DFT results

Compound, Space group, experiment, Theory, Remark, B/G ratio, Longitudinal acoustic velocity [km/s], Sound velocity v_T (shear mode) [km/s], Average elastic wave velocity v_m [km/s], Θ_D [K], "κ_ph,min [W/mK]"
CaP₄, P2₁/c, -, r2SCAN meta-GGA, -, 2.05, 6.10, 3.31, 3.70, 386, 0.87
CuPtSbSe₃, P2₁2₁2₁, -, r2SCAN meta-GGA, -, 2.27, 3.26, 1.72, 1.92, 203, 0.47
SrRhCuGe2, I-4m2, -, r2SCAN meta-GGA, "metallic, and in good metals electrons carry most of the heat", 2.10, 4.33, 2.34, 2.61, 292, 0.71
Y2AgZn3Ga4, P-4m2, -, r2SCAN meta-GGA, "metallic, and in good metals electrons carry most of the heat", 2.12, 4.55, 2.45, 2.74, 309, 0.76
BaCuScSe₃, P2₁/m, -, r²SCAN+rVV10, -, 1.73, 4.19, 2.39, 2.66, 272, 0.59
Tm₂Ni₁₂P₇, P6̄, -, r2SCAN meta-GGA, "metallic, and in good metals electrons carry most of the heat", 2.43, 5.97, 3.08, 3.44, 447, 1.3
NbNi₂Rh, Pmmn, -, r2SCAN meta-GGA, "metallic, and in good metals electrons carry most of the heat", 2.56, 6.05, 3.07, 3.44, 437, 1.2
AgBiP2Se6, R-3, -, r²SCAN+rVV10, -, 2.07, 2.82, 1.53, 1.71, 172, 0.38
Y2FeGe4, Amm2, -, r2SCAN meta-GGA, "metallic, and in good metals electrons carry most of the heat", 1.69, 4.82, 2.77, 3.08, 340, 0.79
Ti2O3, Immm, "Ti2O3 (R-3c): Debye temperature = 674 K (calorimetric, specific heat); Ti2O3 (α-Al2O3 type, R-3c): longitudinal speed of sound = 8.523 km/s (300 K, Hill average of single-crystal constants, ultrasonic pulse), transverse speed of sound = 4.543 km/s (296 K, Hill average of single-crystal constants, ultrasonic pulse)", r²SCAN+U, -, 2.29, 8.34, 4.38, 4.90, 651, 1.9
Sr2MnNi3As4, P-4m2, -, r2SCAN meta-GGA, "metallic, and in good metals electrons carry most of the heat", 1.77, 4.85, 2.75, 3.06, 348, 0.84
MoRh₂Pt, Ama2, -, r2SCAN meta-GGA, "metallic, and in good metals electrons carry most of the heat", 2.53, 5.59, 2.84, 3.19, 390, 1.1
Sr₂Zn₃Al₅, Ibam, -, r2SCAN meta-GGA, "metallic, and in good metals electrons carry most of the heat", 1.47, 5.35, 3.19, 3.53, 382, 0.86
Cs2NaUCl6, Fm-3m, -, r²SCAN+U, -, 1.85, 3.06, 1.71, 1.91, 177, 0.35
Rb₂WS₄, Pnma, -, r²SCAN+rVV10, -, 1.77, 2.93, 1.66, 1.85, 178, 0.36
CaAg2F8, P4/mcc, -, r2SCAN meta-GGA, -, 1.43, 3.56, 2.14, 2.37, 286, 0.72
Pd₅GaSb, P4/mmm, -, r2SCAN meta-GGA, "metallic, and in good metals electrons carry most of the heat", 2.71, 4.73, 2.35, 2.64, 309, 0.81
Ta₂NbFe₉, R3̄m, -, r2SCAN meta-GGA, "metallic, and in good metals electrons carry most of the heat", 2.24, 5.36, 2.84, 3.17, 400, 1.1
ZrVMn, Imma, -, r2SCAN meta-GGA, "metallic, and in good metals electrons carry most of the heat", 1.78, 5.27, 2.98, 3.32, 387, 0.96
SmPdCd, P6̄2m, -, r2SCAN meta-GGA, "metallic, and in good metals electrons carry most of the heat", 3.45, 3.61, 1.65, 1.86, 197, 0.49
Hf₂ZrIrCu₂Al₃, Amm2, -, r2SCAN meta-GGA, "metallic, and in good metals electrons carry most of the heat", 1.97, 5.16, 2.84, 3.16, 369, 0.93
Ca2Pd4As3P, P-4m2, -, r2SCAN meta-GGA, "metallic, and in good metals electrons carry most of the heat", 4.99, 4.43, 1.76, 2.00, 224, 0.63
La₃Ir₇Zn₂, R3̄m, -, r2SCAN meta-GGA, "metallic, and in good metals electrons carry most of the heat", 2.70, 4.35, 2.17, 2.43, 275, 0.70
costibite (CoSbS), -, "CoSbS (orthorhombic Pbca): Debye temperature = 426 K (single crystal, calorimetric, heat capacity); CoSbS (phase not stated): longitudinal speed of sound = 5878 m/s (ultrasonic), transverse speed of sound = 3542 m/s (ultrasonic)", r2SCAN meta-GGA, -, 1.39, 5.80, 3.52, 3.89, 450, 1.1
brannerite-type MgV₂O₆, -, -, r2SCAN meta-GGA, -, 1.51, 5.51, 3.27, 3.62, 481, 1.3
ScRhIrSn, I4̄m2, -, r2SCAN meta-GGA, "metallic, and in good metals electrons carry most of the heat", 2.03, 5.18, 2.82, 3.15, 369, 0.93
MoMn₂GaN, P4/mmm, -, r2SCAN meta-GGA, "metallic, and in good metals electrons carry most of the heat", 1.92, 6.00, 3.33, 3.71, 474, 1.3
La₃Rh₂Zn₂Si₄, Immm, -, r2SCAN meta-GGA, "metallic, and in good metals electrons carry most of the heat", 1.52, 5.46, 3.23, 3.58, 393, 0.90
W₂Cr, Cmcm, -, r2SCAN meta-GGA, "metallic, and in good metals electrons carry most of the heat", 2.07, 5.56, 3.02, 3.36, 411, 1.1
SrIn₂GeSi, P3m1, -, r2SCAN meta-GGA, "metallic, and in good metals electrons carry most of the heat", 1.66, 4.13, 2.39, 2.65, 265, 0.56
YCu3Pt4O12, Im-3, -, r2SCAN meta-GGA, "metallic, and in good metals electrons carry most of the heat", 4.38, 5.51, 2.30, 2.61, 352, 1.2
layered double perovskite Cs₄Bi₂MnCl₁₂, -, -, r²SCAN+U+rVV10, -, 1.96, 2.91, 1.61, 1.79, 169, 0.34